DFT results

RhCo in P-6m2, +2.4% biaxial strain in the (10-10) plane by vdW-DF => net magnetic moment 1.30 μB per atom
InGaNSb in Pmc2_1, +2% uniaxial strain along [001] by r²SCAN+SOC => volume 21.4 Å³ per atom
CrMoO6, 2D sheet, -1% biaxial strain in its plane by r²SCAN => hole mass (harmonic mean over directions) 1.104 m_e
indium bismuthide in P4/nmm by DFT-LDA => volume 29.2 Å³ per atom [experiment: volume 29.88 Å³/atom (diffraction)]
InPtAgGa in F-43m by rev-vdW-DF2 => volume 17.9 Å³ per atom
zinc germanium arsenide in R3m by r²SCAN => volume 22.8 Å³ per atom [experiment: ZnGeAs2 (I-42d): volume 22.40 Å³/atom (diffraction)]
LuTaO4 in P-4m2 by DFT-LDA => hole mass (harmonic mean over directions) 1.424 m_e
NaLaZn2Cd2P4 in Pm by TASK => calculated band gap 1.48 eV
GeSnO3 in Amm2 by GGA-PBE => density 5.720 g/cm³, mean distance to the nearest neighbour 1.985 Å, lattice constant a 4.015 Å, lattice constant b 5.831 Å, lattice constant c 5.935 Å, mean distance from the Sn site to its 4 nearest neighbours 2.040 Å
K2LaScTe4 in C2/m by GGA-PBEsol (remark: without LO-TO splitting) => highest zone-center phonon frequency 204 cm⁻¹
ordered Sn0.5Ge0.5Se0.25Te0.75 in Cm, -1.6% uniaxial strain along [001] by r²SCAN (remark: doubtful) => hole mass (harmonic mean over directions) 0.110 m_e
HfCoIr2Si4 in Pm, +3% biaxial strain in the (001) plane by MS2 => calculated band gap 0.00 eV